Simulation summary

| Formula | Space group | System | experiment | Functional | Remark | Result |
|---|---|---|---|---|---|---|
| HgZn3S4 | P3m1, #156 | Au incorporated on the Zn sublattice (site 5 of 6), 5.56% Au doping | - | TPSS | doubtful | computed widest gap near the Fermi level 0.859 eV |
| orthorhombic calcium difluoride | - | Ag incorporated on the Ca sublattice, 1/8 substitution | undoped CaF2 (fluorite, Fm-3m): band gap = 12.0 eV | HSE06@PBE | - | computed widest gap near the Fermi level 4.930 eV; computed gap between filled and empty levels 2.364 eV; net spin moment of the cell 1 μB; largest spin moment on one atom 0.554 μB |
| Sn2GeSiO8 | Cmm2 | - | - | HSE03 | - | computed widest gap near the Fermi level 3.102 eV; computed gap between filled and empty levels 3.102 eV |
| Ga2InP3 | P3m1 | Si substituting for Ga (site 1 of 2), 1 in 8 | - | B3LYP | doubtful | computed widest gap near the Fermi level 1.056 eV; net spin moment of the cell 0.000 μB; largest spin moment on one atom 0.000 μB |
| Y2GeSiO7 | Cm, #8 | neutral Y monovacancy, calculated in a cell of 33 atoms | - | GGA-PBEsol | - | computed widest gap near the Fermi level 3.988 eV; computed gap between filled and empty levels 0.000 eV |
| W3MoSe6Te2 | Pmm2, #25 | As incorporated on the Se sublattice (site 3 of 3), 1/12 substitution | - | B3LYP | doubtful | computed widest gap near the Fermi level 0.758 eV; net spin moment of the cell 0.000 μB; largest spin moment on one atom 0.000 μB |
| monoclinic hafnium dioxide | P2_1/c, #14 | H incorporated on the O sublattice (3-fold site), 1/16 substitution | undoped HfO2 (monoclinic, P21/c): band gap = 5.7 eV | GGA-PBE | - | computed widest gap near the Fermi level 3.791 eV; computed gap between filled and empty levels 0.058 eV |
| MgZnO2 | P3m1, #156 | neutral Mg on the Zn site, calculated in a cell of 36 atoms | MgZnO2 (alloy, P63mc): band gap = 4.5 eV (film) | HSE06@PBE | - | computed widest gap near the Fermi level 3.640 eV; computed gap between filled and empty levels 3.640 eV |
| Li3GaAl2O6 | C2/m, #12 | - | - | HSE06@PBE | - | computed widest gap near the Fermi level 6.990 eV; computed gap between filled and empty levels 6.990 eV |
| CdZnO2 | P3m1, #156 | Mg incorporated on the Zn sublattice, 25% Mg doping | - | revPBE+D3(BJ) | - | computed widest gap near the Fermi level 0.376 eV; computed gap between filled and empty levels 0.376 eV |
| beta-Si3N4 | P63/m | - | Si3N4 (amorphous): band gap = 5.0 eV (approximate value) | HSE06@PBE | - | computed widest gap near the Fermi level 5.719 eV; computed gap between filled and empty levels 5.719 eV |
| HfSiC2 | Cmc2_1, #36 | neutral O in an interstitial position, biaxially strained by +1.5% in the (10-10) plane (ordered-cell indices), supercell of 32 atoms | - | r2SCAN+D3(BJ) | - | computed widest gap near the Fermi level 1.246 eV; computed gap between filled and empty levels 1.246 eV |